First-principles data

Within optB88-vdW+SOC, ZnTe is found to have a calculated band gap of 0.82 eV. In the lab, it shows a band gap of 2.26 eV.
Within RS-DDH, post-perovskite MgSiO3 is found to have a calculated band gap of 8.31 eV. When MgSiO3 (enstatite, Pbca) is measured, the band gap is 8.8 eV (300 K, normal-incidence specular reflectance).